Relaxed structures from a DFT study of interstitial Fe in AlF3 (R-3c)

They can include metastable forms and reference structures, such as a clean host or a free molecule. Learned potentials proposed many of the starting structures, and made any amorphous part.

A periodic cell (Al16F48Fe, charge +4, net moment 4 μB), relaxed in DD-RSH-CAM with forces of up to 0.12 eV/Å left:
65
Lattice="-4.884 -8.4593 0 -9.768 0 0 -4.884 -2.8198 -8.323" pbc="T T T"
Al -9.695 -11.157 -8.275
Al -7.314 -4.235 -8.302
Al -9.898 -2.814 -8.271
Al -17.015 -7.181 -8.246
F -6.331 -3.103 -7.454
F -13.578 -7.306 -7.385
F -6.85 -5.657 -7.436
F -8.773 -3.896 -7.437
F -14.257 -9.833 -7.311
F -9.425 -9.787 -7.289
F -8.675 -7.417 -7.256
F -11.849 -5.558 -7.34
F -13.634 -3.775 -7.252
F -15.997 -8.122 -7.179
F -11.164 -7.986 -7.229
F -11.185 -3.142 -7.179
Al -14.468 -8.301 -6.383
Al -9.781 -8.45 -6.222
Al -12.201 -4.236 -6.227
F -15.523 -9.726 -5.181
F -10.847 -9.49 -5.155
F -8.344 -8.927 -5.221
F -13.285 -8.782 -5.213
F -14.942 -7.062 -5.182
F -13.162 -5.268 -5.179
F -10.795 -4.683 -5.17
F -10.156 -7.159 -5.109
F -12.532 -2.823 -5.139
F -8.391 -5.438 -5.03
F -5.76 -4.568 -5.042
F -7.832 -2.717 -5.04
Al -12.272 -9.721 -4.147
Al -9.881 -5.779 -4.134
Al -14.473 -5.657 -4.14
Fe -7.329 -4.24 -4.137
Al -2.674 -1.476 -4.042
F -7.011 -8.465 -3.203
F -6.418 -5.853 -3.182
F -9.196 -4.192 -3.189
F -11.837 -8.463 -3.058
F -6.445 -2.69 -3.118
F -11.229 -2.407 -3.1
F -4.058 -1.775 -3.104
F -13.62 -6.681 -3.048
F -11.198 -6.012 -3.043
F -4.462 -4.241 -2.974
F -8.805 -1.71 -3.035
F -8.778 -6.677 -2.945
Al -7.297 -7.077 -2.066
Al -9.807 -2.831 -2.065
Al -12.209 -7.055 -2.021
Al -4.924 -2.809 -2.009
F -5.824 -7.465 -1.186
F -10.817 -3.942 -1.111
F -8.369 -3.213 -1.098
F -5.36 -1.37 -1.067
F -8.113 -8.404 -0.985
F -13.225 -8.111 -1.015
F -10.773 -7.418 -1.022
F -7.587 -5.68 -1.002
F -12.59 -5.645 -0.989
F -5.841 -3.834 -0.98
F -3.328 -2.798 -0.965
F -10.529 -1.498 -0.949
Al -7.257 -4.18 -0.003

A periodic cell (Al16F48Fe, charge +3, net moment 5 μB), relaxed in DD-RSH-CAM with forces of up to 0.12 eV/Å left:
65
Lattice="-4.884 -8.4593 0 -9.768 0 0 -4.884 -2.8198 -8.323" pbc="T T T"
Al -9.701 -11.163 -8.279
Al -17.022 -7.162 -8.279
Al -12.207 -7.049 -8.27
Al -7.324 -4.233 -8.287
Al -9.899 -2.823 -8.279
F -6.82 -5.645 -7.443
F -8.799 -3.957 -7.446
F -6.351 -3.09 -7.447
F -14.29 -9.937 -7.262
F -9.406 -9.806 -7.278
F -15.996 -8.097 -7.279
F -11.117 -8.009 -7.273
F -13.584 -7.515 -7.275
F -8.666 -7.409 -7.263
F -11.923 -5.626 -7.272
F -13.668 -3.804 -7.262
F -11.222 -3.245 -7.28
Al -14.639 -8.46 -6.221
Al -9.77 -8.45 -6.221
Al -12.213 -4.238 -6.221
F -10.867 -9.472 -5.177
F -15.702 -9.429 -5.199
F -8.398 -8.885 -5.199
F -14.976 -6.997 -5.179
F -10.778 -4.675 -5.179
F -12.521 -2.832 -5.201
F -13.293 -8.772 -5.139
F -10.171 -7.128 -5.139
F -13.155 -5.247 -5.138
F -8.373 -5.435 -5.026
F -5.755 -4.537 -5.025
F -7.843 -2.716 -5.028
Al -17.091 -9.87 -4.205
Al -12.269 -9.71 -4.139
Al -9.874 -5.771 -4.139
Al -14.479 -5.666 -4.14
Fe -7.324 -4.226 -4.117
F -6.42 -5.833 -3.177
F -9.164 -4.212 -3.175
F -6.387 -2.645 -3.175
F -3.851 -1.859 -3.151
F -11.805 -8.449 -3.051
F -7.008 -8.424 -3.149
F -13.62 -6.699 -3.051
F -11.198 -6.002 -3.052
F -11.114 -2.406 -3.149
F -8.788 -6.676 -2.952
F -4.472 -4.276 -2.95
F -8.712 -1.736 -2.952
Al -7.304 -7.077 -2.063
Al -9.799 -2.822 -2.063
Al -4.868 -2.789 -2.063
Al -12.207 -7.049 -2.025
F -5.826 -7.439 -1.161
F -10.849 -3.923 -1.161
F -5.293 -1.327 -1.163
F -13.225 -8.11 -1.013
F -10.778 -7.4 -1.014
F -7.6 -5.69 -1.008
F -12.617 -5.636 -1.014
F -5.919 -3.739 -1.006
F -8.45 -3.259 -1.007
F -8.118 -8.381 -0.945
F -3.33 -2.842 -0.948
F -10.522 -1.464 -0.945

A periodic cell (Al16F48Fe, charge +2, net moment 4 μB), relaxed in DD-RSH-CAM with forces of up to 0.16 eV/Å left:
65
Lattice="-4.884 -8.4593 0 -9.768 0 0 -4.884 -2.8198 -8.323" pbc="T T T"
Al -19.517 -11.258 -8.317
Al -14.676 -11.273 -8.321
Al -17.09 -7.078 -8.318
Al -12.21 -7.043 -8.292
F -14.357 -9.884 -7.275
F -9.463 -9.865 -7.297
F -16.024 -8.024 -7.298
F -11.127 -8.016 -7.319
F -13.586 -7.518 -7.321
F -8.692 -7.491 -7.281
F -7.012 -5.657 -7.267
F -11.919 -5.63 -7.306
F -13.592 -3.78 -7.279
F -8.713 -3.792 -7.271
F -11.146 -3.269 -7.305
F -6.255 -3.24 -7.277
Al -14.673 -8.464 -6.27
Al -9.757 -8.476 -6.271
Al -12.204 -4.208 -6.27
Al -7.318 -4.231 -6.34
F -15.727 -9.399 -5.203
F -10.857 -9.43 -5.218
F -13.301 -8.894 -5.222
F -8.416 -8.915 -5.207
F -10.073 -7.071 -5.226
F -14.943 -7.028 -5.227
F -13.249 -5.187 -5.218
F -10.819 -4.68 -5.224
F -12.487 -2.824 -5.211
F -8.35 -5.152 -5.106
F -5.987 -4.651 -5.134
F -7.606 -2.879 -5.112
Al -17.097 -9.869 -4.196
Al -12.226 -9.765 -4.195
Al -14.549 -5.676 -4.197
Al -9.861 -5.706 -4.199
Fe -7.361 -4.236 -3.327
F -11.893 -8.465 -3.103
F -7.044 -8.453 -3.137
F -13.585 -6.631 -3.114
F -8.671 -6.537 -3.132
F -11.157 -6.083 -3.117
F -6.291 -6.023 -3.148
F -9.415 -4.236 -3.118
F -4.625 -4.247 -3.12
F -6.298 -2.466 -3.147
F -11.13 -2.363 -3.135
F -8.664 -1.907 -3.129
F -3.818 -1.872 -3.144
Al -12.213 -7.052 -2.047
Al -7.338 -7.128 -2.05
Al -9.834 -2.759 -2.04
Al -4.803 -2.804 -2.049
F -7.598 -5.582 -1.158
F -5.951 -7.483 -1.054
F -5.993 -3.768 -1.113
F -8.389 -3.289 -1.109
F -5.18 -1.405 -1.065
F -13.276 -8.024 -1.041
F -8.408 -8.011 -1.019
F -10.833 -7.486 -1.045
F -12.52 -5.638 -1.047
F -10.841 -3.782 -1.047
F -3.495 -3.267 -1.018
F -10.078 -1.384 -1.023

A periodic cell (Al16F48Fe, charge +1, net moment 3 μB), relaxed in DD-RSH-CAM with forces of up to 0.11 eV/Å left:
65
Lattice="-4.884 -8.4593 0 -9.768 0 0 -4.884 -2.8198 -8.323" pbc="T T T"
Al -12.21 -7.049 -8.303
F -14.364 -9.876 -7.282
F -9.476 -9.868 -7.294
F -16.02 -8.011 -7.295
F -11.125 -8 -7.297
F -13.577 -7.518 -7.3
F -8.69 -7.501 -7.286
F -11.933 -5.635 -7.295
F -7.037 -5.646 -7.287
F -13.582 -3.774 -7.283
F -8.699 -3.774 -7.286
F -11.14 -3.272 -7.298
F -6.248 -3.271 -7.292
Al -14.664 -8.465 -6.262
Al -9.758 -8.466 -6.262
Al -12.209 -4.217 -6.261
Al -7.326 -4.23 -6.304
F -15.729 -9.403 -5.205
F -10.851 -9.407 -5.219
F -13.296 -8.904 -5.214
F -8.41 -8.92 -5.208
F -10.06 -7.061 -5.216
F -14.93 -7.045 -5.223
F -13.27 -5.18 -5.21
F -8.4 -5.165 -5.185
F -10.845 -4.692 -5.221
F -5.974 -4.692 -5.192
F -12.488 -2.822 -5.209
F -7.596 -2.829 -5.19
Al -17.094 -9.869 -4.183
Al -12.214 -9.807 -4.187
Al -14.597 -5.667 -4.188
Al -9.821 -5.674 -4.187
Fe -7.327 -4.229 -3.295
F -7.053 -8.465 -3.127
F -11.925 -8.45 -3.124
F -13.569 -6.599 -3.123
F -8.678 -6.567 -3.135
F -11.145 -6.101 -3.128
F -6.235 -6.117 -3.127
F -9.509 -4.238 -3.119
F -4.635 -4.231 -3.135
F -11.13 -2.352 -3.129
F -6.241 -2.336 -3.121
F -8.674 -1.899 -3.138
F -3.799 -1.876 -3.131
Al -7.331 -7.095 -2.066
Al -12.211 -7.049 -2.066
Al -9.806 -2.793 -2.066
Al -4.843 -2.8 -2.066
F -7.582 -5.63 -1.072
F -5.981 -3.747 -1.065
F -8.414 -3.303 -1.067
F -13.283 -8.008 -1.045
F -8.41 -8.002 -1.035
F -10.841 -7.499 -1.049
F -5.96 -7.516 -1.046
F -12.504 -5.638 -1.049
F -10.856 -3.766 -1.042
F -3.513 -3.282 -1.04
F -10.052 -1.4 -1.041
F -5.159 -1.401 -1.046
Al -14.639 -8.452 -0.002
Al -9.781 -8.451 -0.001
Al -12.211 -4.245 -0.001

A periodic cell (Al16F48Fe, charge -2, net moment 2 μB), relaxed in DD-RSH-CAM with forces of up to 0.15 eV/Å left:
65
Lattice="-4.884 -8.4593 0 -9.768 0 0 -4.884 -2.8198 -8.323" pbc="T T T"
Al -9.806 -2.871 -8.317
Al -12.256 -7.483 -8.131
F -12.216 -9.168 -7.786
F -12.185 -5.646 -7.568
F -8.615 -7.506 -7.392
F -11.255 -3.284 -7.449
F -6.317 -3.253 -7.369
F -14.532 -9.907 -7.263
F -9.602 -9.754 -7.349
F -16.066 -7.993 -7.288
F -7.04 -5.596 -7.335
F -13.652 -3.657 -7.296
F -13.767 -7.394 -7.239
F -8.782 -3.799 -7.2
F -10.926 -7.48 -7.029
Al -12.221 -4.319 -6.39
Al -9.686 -8.363 -6.25
Al -14.707 -8.469 -6.249
Al -7.336 -4.207 -6.247
F -10.888 -4.765 -5.501
F -8.315 -8.968 -5.359
F -13.296 -5.263 -5.353
F -13.258 -8.832 -5.301
F -5.854 -4.601 -5.334
F -7.552 -2.734 -5.259
F -15.708 -9.447 -5.185
F -10.809 -9.269 -5.196
F -14.996 -7.074 -5.189
F -9.691 -6.965 -5.2
F -12.488 -2.852 -5.246
F -8.21 -5.143 -5.124
Al -14.596 -5.598 -4.261
Al -12.216 -9.787 -4.23
Al -2.478 -1.429 -4.219
Al -9.387 -6.215 -3.673
F -4.477 -4.138 -3.296
F -9.588 -4.016 -3.254
F -8.828 -1.666 -3.337
F -7.029 -8.434 -3.203
F -13.477 -6.513 -3.194
F -6.098 -5.976 -3.218
F -6.292 -2.33 -3.174
F -3.861 -1.833 -3.212
F -11.975 -8.432 -3.131
F -9.375 -7.841 -3.088
F -11.058 -6.079 -3.117
F -11.267 -2.309 -3.083
Fe -7.863 -4.819 -2.275
Al -4.871 -2.824 -2.153
Al -9.814 -2.668 -2.2
Al -12.175 -7.012 -2.108
Al -7.482 -7.153 -2.011
F -8.343 -3.007 -1.429
F -5.947 -7.499 -1.175
F -5.824 -3.893 -1.218
F -12.415 -5.574 -1.109
F -3.438 -3.227 -1.143
F -5.179 -1.461 -1.061
F -10.081 -1.31 -1.104
F -13.304 -7.889 -1.046
F -10.848 -7.513 -1.049
F -10.767 -3.688 -1.033
F -8.347 -8.2 -0.9
Al -12.154 -4.167 -0.066
Al -4.944 -8.378 -0.038

A periodic cell (Al16F48Fe, charge -3, net moment 3 μB), relaxed in DD-RSH-CAM with forces of up to 0.13 eV/Å left:
65
Lattice="-4.884 -8.4593 0 -9.768 0 0 -4.884 -2.8198 -8.323" pbc="T T T"
Al -9.829 -2.855 -8.321
F -10.938 -7.893 -7.409
F -7.02 -5.546 -7.381
F -6.154 -3.328 -7.363
F -14.623 -9.865 -7.272
F -12.285 -9.838 -7.257
F -15.981 -7.868 -7.328
F -13.513 -7.657 -7.301
F -8.585 -7.447 -7.301
F -11.894 -5.535 -7.298
F -11.192 -3.199 -7.321
F -9.384 -9.814 -7.214
F -13.556 -3.661 -7.214
F -8.729 -3.719 -7.24
Al -14.664 -8.412 -6.271
Al -9.73 -8.354 -6.276
Al -12.144 -4.259 -6.288
Al -7.264 -4.131 -6.317
F -5.834 -4.585 -5.362
F -8.386 -8.893 -5.272
F -14.863 -6.963 -5.292
F -9.988 -6.936 -5.307
F -8.31 -5.1 -5.346
F -10.749 -4.646 -5.275
F -15.757 -9.277 -5.195
F -10.848 -9.259 -5.233
F -13.342 -8.878 -5.203
F -13.182 -5.178 -5.206
F -12.381 -2.787 -5.168
F -7.534 -2.783 -5.184
Al -12.192 -9.766 -4.223
Al -7.349 -9.774 -4.177
Al -14.576 -5.543 -4.24
Al -9.62 -5.57 -4.147
F -6.163 -5.869 -3.341
F -4.431 -4.085 -3.32
F -9.681 -3.914 -3.349
F -12.035 -8.363 -3.175
F -7.173 -8.296 -3.232
F -11.178 -5.984 -3.174
F -6.205 -2.229 -3.22
F -8.7 -1.715 -3.222
F -9.627 -8.167 -3.068
F -13.57 -6.502 -3.111
F -3.749 -1.869 -3.128
F -11.142 -2.074 -3.047
Al -8.381 -7.201 -2.467
Fe -7.709 -5.013 -2.236
Al -4.886 -2.792 -2.151
Al -12.175 -6.97 -2.127
Al -9.759 -2.655 -2.136
F -5.903 -3.885 -1.429
F -8.41 -3.244 -1.354
F -10.826 -7.443 -1.06
F -12.448 -5.564 -1.063
F -10.861 -3.65 -1.119
F -3.515 -3.223 -1.077
F -8.438 -8.231 -0.987
F -13.147 -7.935 -1.003
F -5.747 -7.372 -0.963
F -5.257 -1.466 -1.008
F -9.925 -1.315 -1.038
Al -2.412 -4.135 -0.062
Al -14.57 -8.353 -0.003
Al -7.415 -5.75 -0.005

A periodic cell (Al16F48Fe, charge -4), relaxed in DD-RSH-CAM with forces of up to 0.12 eV/Å left:
65
Lattice="-4.884 -8.4593 0 -9.768 0 0 -4.884 -2.8198 -8.323" pbc="T T T"
Al -12.223 -6.984 -8.309
Al -9.855 -2.819 -8.317
Al -7.371 -6.967 -8.249
Al -9.771 -11.168 -8.116
F -9.453 -9.411 -7.601
F -13.445 -3.871 -7.564
F -6.503 -3.387 -7.583
F -14.435 -9.819 -7.258
F -13.637 -7.488 -7.306
F -11.9 -5.604 -7.259
F -8.79 -3.748 -7.251
F -16.086 -7.919 -7.176
F -11.199 -7.904 -7.222
F -8.757 -7.256 -7.216
F -7.079 -5.613 -7.174
F -11.131 -3.242 -7.112
Al -9.79 -8.349 -6.253
Al -7.38 -4.121 -6.25
F -4.959 -2.558 -6.262
Al -14.73 -8.409 -6.184
Al -12.31 -4.197 -6.11
F -8.453 -8.867 -5.259
F -7.643 -2.62 -5.321
F -15.824 -9.406 -5.198
F -9.914 -6.951 -5.199
F -14.886 -6.944 -5.247
F -6.098 -4.452 -5.204
F -10.941 -9.165 -5.149
F -13.43 -8.935 -5.147
F -8.468 -4.972 -5.146
F -10.856 -4.677 -5.058
F -12.404 -6.742 -4.984
Fe -4.393 -3.525 -4.75
Al -13.667 -5.841 -4.305
Al -2.647 -1.609 -4.17
Al -12.272 -9.754 -4.132
Al -9.742 -5.622 -4.081
F -8.478 -6.472 -3.211
F -8.759 -1.903 -3.16
F -6.972 -8.406 -3.124
F -6.355 -2.271 -3.15
F -11.983 -8.484 -2.97
F -13.84 -7.097 -3.039
F -12.568 -5.324 -2.969
F -9.571 -4.226 -2.985
F -11.195 -2.339 -3.02
F -10.722 -6.456 -2.913
F -6.183 -5.95 -2.869
F -3.905 -1.38 -2.866
Al -4.796 -2.902 -2.278
Al -7.222 -7.004 -2.091
Al -12.305 -6.925 -2.069
Al -9.821 -2.745 -2.022
F -10.041 -1.326 -1.074
F -8.504 -7.903 -1.046
F -5.98 -3.75 -1.046
F -8.425 -3.22 -1.026
F -3.493 -3.198 -0.991
F -13.331 -7.899 -0.936
F -10.999 -7.517 -0.885
F -6.017 -7.496 -0.916
F -7.67 -5.608 -0.947
F -10.845 -3.704 -0.913
F -5.273 -1.425 -0.94
F -12.478 -5.645 -0.759

A periodic cell (Al16F48Fe, charge -4, net moment 4 μB), relaxed in DD-RSH-CAM with forces of up to 0.10 eV/Å left:
65
Lattice="-4.884 -8.4593 0 -9.768 0 0 -4.884 -2.8198 -8.323" pbc="T T T"
Al -12.215 -6.987 -8.312
Al -7.387 -6.966 -8.27
Al -9.78 -11.176 -8.066
F -9.457 -9.447 -7.554
F -6.527 -3.356 -7.581
F -13.436 -3.87 -7.543
F -14.419 -9.818 -7.295
F -13.638 -7.484 -7.317
F -11.88 -5.606 -7.264
F -8.794 -3.739 -7.265
F -16.088 -7.928 -7.208
F -11.203 -7.918 -7.214
F -8.774 -7.269 -7.238
F -7.106 -5.608 -7.219
F -11.111 -3.239 -7.155
Al -7.386 -4.128 -6.26
Al -14.728 -8.434 -6.225
Al -9.795 -8.348 -6.234
F -4.997 -2.596 -6.187
Al -12.256 -4.193 -6.142
F -8.424 -8.813 -5.264
F -14.906 -7.003 -5.269
F -6.123 -4.543 -5.268
F -7.634 -2.647 -5.291
F -15.806 -9.403 -5.216
F -13.423 -8.97 -5.192
F -9.914 -6.949 -5.192
F -8.489 -4.976 -5.164
F -10.93 -9.168 -5.121
F -10.85 -4.699 -5.066
F -12.376 -6.847 -5.006
Fe -4.261 -3.547 -4.601
Al -13.676 -5.985 -4.37
Al -12.28 -9.757 -4.129
Al -9.732 -5.617 -4.077
Al -2.616 -1.5 -4.142
F -6.925 -8.373 -3.159
F -8.472 -6.471 -3.202
F -8.795 -1.859 -3.161
F -13.864 -7.19 -3.065
F -6.437 -2.254 -3.058
F -11.966 -8.469 -2.979
F -12.654 -5.374 -2.994
F -9.563 -4.202 -2.999
F -11.205 -2.303 -2.98
F -10.738 -6.41 -2.905
F -6.163 -5.93 -2.865
F -3.903 -1.246 -2.84
Al -4.841 -2.752 -2.216
Al -7.199 -6.987 -2.092
Al -12.332 -6.941 -2.071
Al -9.822 -2.732 -2.014
F -8.486 -7.895 -1.052
F -7.661 -5.607 -0.95
F -5.974 -3.741 -1.024
F -8.421 -3.222 -1.028
F -3.499 -3.171 -0.994
F -5.279 -1.418 -0.95
F -10.038 -1.334 -1.031
F -13.334 -7.902 -0.916
F -10.99 -7.516 -0.903
F -6.002 -7.494 -0.92
F -10.852 -3.72 -0.932
F -12.498 -5.646 -0.781
Al -9.836 -8.437 -0.011

A periodic cell (Al16F48Fe, net moment 4 μB), relaxed in DD-RSH-CAM:
65
Lattice="-4.884 -8.4593 0 -9.768 0 0 -4.884 -2.8198 -8.323" pbc="T T T"
Al -12.214 -7.046 -8.291
F -14.369 -9.862 -7.305
F -9.502 -9.883 -7.275
F -16.013 -8.002 -7.289
F -11.125 -7.985 -7.27
F -13.566 -7.506 -7.252
F -8.685 -7.546 -7.305
F -7.078 -5.657 -7.296
F -11.916 -5.626 -7.286
F -13.559 -3.76 -7.295
F -8.688 -3.763 -7.324
F -11.128 -3.259 -7.275
F -6.233 -3.313 -7.338
Al -14.661 -8.466 -6.251
Al -9.763 -8.468 -6.251
Al -12.207 -4.218 -6.257
Al -7.323 -4.221 -6.304
F -7.59 -2.738 -5.356
F -8.452 -5.156 -5.278
F -5.923 -4.722 -5.3
F -15.738 -9.419 -5.217
F -10.861 -9.364 -5.212
F -13.309 -8.906 -5.208
F -8.411 -8.937 -5.208
F -14.934 -7.059 -5.21
F -10.02 -7.051 -5.229
F -13.272 -5.194 -5.239
F -10.863 -4.708 -5.227
F -12.492 -2.833 -5.19
Al -17.093 -9.87 -4.168
Al -12.224 -9.854 -4.189
Al -9.798 -5.655 -4.19
Al -14.609 -5.65 -4.198
F -11.124 -6.178 -3.163
Fe -7.325 -4.29 -3.191
F -4.57 -4.213 -3.163
F -11.992 -8.452 -3.136
F -7.058 -8.46 -3.132
F -13.532 -6.56 -3.147
F -8.664 -6.572 -3.141
F -6.139 -6.222 -3.094
F -9.718 -4.25 -3.094
F -11.138 -2.317 -3.105
F -6.142 -2.176 -3.123
F -8.719 -1.862 -3.149
F -3.765 -1.868 -3.094
Al -12.209 -7.057 -2.092
Al -7.325 -7.083 -2.061
Al -9.79 -2.799 -2.066
Al -4.86 -2.81 -2.073
F -8.426 -8.016 -1.066
F -10.855 -7.532 -1.058
F -12.454 -5.635 -1.069
F -10.031 -1.382 -1.06
F -13.298 -7.968 -1.042
F -5.976 -7.53 -1.022
F -7.602 -5.69 -0.963
F -5.948 -3.751 -0.997
F -10.869 -3.722 -1.009
F -8.47 -3.275 -0.952
F -3.525 -3.304 -1.046
F -5.154 -1.423 -1.009
Al -14.638 -8.456 -0.007
Al -9.779 -8.456 -0.008
Al -12.213 -4.244 -0.006

A periodic cell (Al16F48Fe, charge -2, net moment 4 μB), relaxed in DD-RSH-CAM:
65
Lattice="-4.884 -8.4593 0 -9.768 0 0 -4.884 -2.8198 -8.323" pbc="T T T"
Al -14.717 -11.175 -8.248
F -13.534 -3.626 -7.454
F -9.514 -9.79 -7.363
F -8.684 -7.436 -7.365
F -16.031 -7.911 -7.292
F -11.132 -7.926 -7.261
F -13.619 -7.449 -7.295
F -11.983 -5.648 -7.259
F -7.036 -5.558 -7.283
F -8.684 -3.655 -7.29
F -11.121 -3.337 -7.316
F -6.22 -3.239 -7.212
F -14.508 -9.865 -7.078
Al -9.762 -8.408 -6.321
Al -12.199 -4.218 -6.286
Al -14.643 -8.351 -6.24
Al -7.387 -4.173 -6.214
F -8.349 -8.885 -5.359
F -13.468 -4.993 -5.387
F -12.506 -2.718 -5.38
F -15.682 -9.357 -5.241
F -10.816 -9.365 -5.223
F -13.236 -8.779 -5.219
F -9.981 -7.055 -5.224
F -14.924 -6.949 -5.22
F -8.417 -5.153 -5.245
F -11.027 -4.656 -5.176
F -7.631 -2.72 -5.189
F -6.045 -4.597 -5.121
Al -17.043 -9.878 -4.288
Al -12.194 -9.76 -4.175
Al -14.584 -5.506 -4.205
Al -9.329 -6.396 -3.758
F -6.861 -8.406 -3.426
F -13.303 -6.359 -3.327
F -3.779 -1.904 -3.334
F -11.1 -2.349 -3.216
F -8.701 -1.647 -3.162
F -11.915 -8.358 -3.124
F -5.936 -6.044 -3.082
F -4.585 -4.097 -3.127
F -6.237 -2.25 -3.119
F -9.295 -8.05 -3.045
F -10.878 -6.122 -2.961
F -9.255 -4.003 -2.99
Fe -7.589 -5.206 -2.38
Al -12.196 -6.941 -2.095
Al -9.736 -2.649 -2.083
Al -4.795 -2.635 -2.092
Al -7.682 -7.774 -2.043
F -2.77 -0.853 -1.38
F -13.492 -7.765 -1.22
F -12.46 -5.498 -1.106
F -3.438 -3.187 -1.107
F -10.133 -1.227 -1.147
F -5.12 -1.17 -1.134
F -6.182 -7.446 -0.998
F -10.79 -3.638 -1.017
F -11.086 -7.473 -0.856
F -5.783 -3.423 -0.911
F -8.416 -2.798 -0.936
F -8.704 -7.34 -0.732
Al -4.979 -8.358 -0.067
Al -7.34 -4.15 -0.114
Al -2.409 -4.112 -0.034

A periodic cell (Al16F48Fe, charge -3, net moment 1 μB), relaxed in DD-RSH-CAM with forces of up to 0.13 eV/Å left:
65
Lattice="-4.884 -8.4593 0 -9.768 0 0 -4.884 -2.8198 -8.323" pbc="T T T"
Al -9.779 -11.206 -8.318
Al -12.243 -8.089 -8.286
F -12.134 -5.471 -7.453
F -9.562 -9.71 -7.396
F -12.157 -9.547 -7.444
F -8.588 -7.458 -7.358
F -6.968 -5.563 -7.383
F -11.191 -3.177 -7.43
F -14.526 -9.855 -7.287
F -16.013 -7.938 -7.326
F -13.612 -7.514 -7.295
F -8.709 -3.739 -7.277
F -6.243 -3.279 -7.338
F -10.949 -7.588 -7.24
F -13.612 -3.547 -7.198
Al -14.672 -8.426 -6.272
Al -9.73 -8.344 -6.296
Al -12.138 -4.244 -6.336
Al -7.315 -4.194 -6.259
F -8.362 -8.937 -5.363
F -10.805 -4.608 -5.425
F -14.929 -6.985 -5.278
F -9.837 -6.953 -5.274
F -8.164 -5.2 -5.25
F -5.836 -4.569 -5.298
F -15.73 -9.33 -5.195
F -10.845 -9.261 -5.242
F -13.298 -8.827 -5.248
F -13.238 -5.16 -5.231
F -12.428 -2.774 -5.22
F -7.563 -2.739 -5.244
Al -12.21 -9.786 -4.23
Al -7.367 -9.825 -4.21
Al -14.597 -5.568 -4.242
Al -9.475 -6.531 -3.628
F -9.626 -3.942 -3.255
F -8.797 -1.661 -3.295
F -7.103 -8.367 -3.238
F -9.691 -8.155 -3.241
F -11.145 -6.118 -3.156
F -6.124 -6.082 -3.232
F -4.518 -4.158 -3.238
F -6.266 -2.287 -3.194
F -3.82 -1.89 -3.211
F -12.069 -8.427 -3.118
F -13.549 -6.526 -3.145
F -11.22 -2.157 -3.046
Fe -8.339 -4.99 -2.156
Al -9.782 -2.64 -2.182
Al -12.213 -7.009 -2.099
Al -7.34 -6.999 -2.082
Al -4.892 -2.797 -2.133
F -8.376 -3.115 -1.384
F -5.89 -7.554 -1.187
F -5.801 -3.834 -1.205
F -10.841 -7.45 -1.074
F -12.451 -5.561 -1.1
F -10.788 -3.696 -1.079
F -3.425 -3.186 -1.132
F -5.16 -1.399 -1.078
F -8.35 -8.102 -1.015
F -13.27 -7.901 -1.01
F -10.006 -1.333 -1.029
Al -12.157 -4.134 -0.075
Al -9.763 -8.455 -0.039

A periodic cell (Al16F48Fe, charge -3, net moment 3 μB), relaxed in DD-RSH-CAM with forces of up to 0.21 eV/Å left:
65
Lattice="-4.884 -8.4593 0 -9.768 0 0 -4.884 -2.8198 -8.323" pbc="T T T"
Al -12.31 -8.171 -8.219
F -12.219 -9.614 -7.368
F -8.61 -7.461 -7.366
F -7.014 -5.555 -7.386
F -12.008 -5.49 -7.423
F -6.242 -3.297 -7.355
F -11.219 -3.158 -7.42
F -14.571 -9.834 -7.309
F -9.544 -9.759 -7.346
F -16.04 -7.915 -7.295
F -10.956 -7.662 -7.263
F -8.732 -3.719 -7.262
F -13.617 -3.634 -7.27
F -13.63 -7.504 -7.244
Al -14.706 -8.428 -6.251
Al -9.728 -8.346 -6.283
Al -12.142 -4.244 -6.336
Al -7.322 -4.185 -6.269
F -10.827 -4.503 -5.354
F -8.35 -8.885 -5.331
F -9.882 -6.927 -5.294
F -13.24 -5.203 -5.282
F -8.194 -5.175 -5.252
F -5.842 -4.583 -5.323
F -12.544 -2.759 -5.26
F -15.741 -9.378 -5.205
F -10.846 -9.252 -5.229
F -13.321 -8.831 -5.241
F -14.959 -7.008 -5.231
F -7.551 -2.744 -5.24
Al -14.582 -5.552 -4.255
Al -12.226 -9.78 -4.234
Al -7.368 -9.848 -4.219
Al -9.425 -6.465 -3.664
F -4.462 -4.101 -3.321
F -8.812 -1.693 -3.318
F -7.024 -8.429 -3.197
F -9.676 -8.088 -3.234
F -13.518 -6.486 -3.154
F -6.096 -6.002 -3.216
F -9.565 -4.019 -3.174
F -6.262 -2.264 -3.206
F -3.819 -1.83 -3.187
F -12.08 -8.415 -3.133
F -11.092 -6.09 -3.122
F -11.227 -2.271 -3.11
Fe -7.941 -4.88 -2.196
Al -4.879 -2.785 -2.162
Al -9.794 -2.669 -2.173
Al -7.385 -7.078 -2.075
Al -12.195 -6.997 -2.11
F -5.814 -3.878 -1.339
F -8.37 -3.007 -1.345
F -5.907 -7.524 -1.158
F -10.849 -7.474 -1.078
F -12.439 -5.565 -1.086
F -3.443 -3.198 -1.142
F -5.179 -1.421 -1.062
F -10.074 -1.304 -1.097
F -8.371 -8.135 -1.01
F -13.28 -7.893 -1.03
F -10.798 -3.678 -1.05
Al -12.174 -4.134 -0.071
Al -9.795 -8.464 -0.029
Al -4.893 -8.399 -0.015
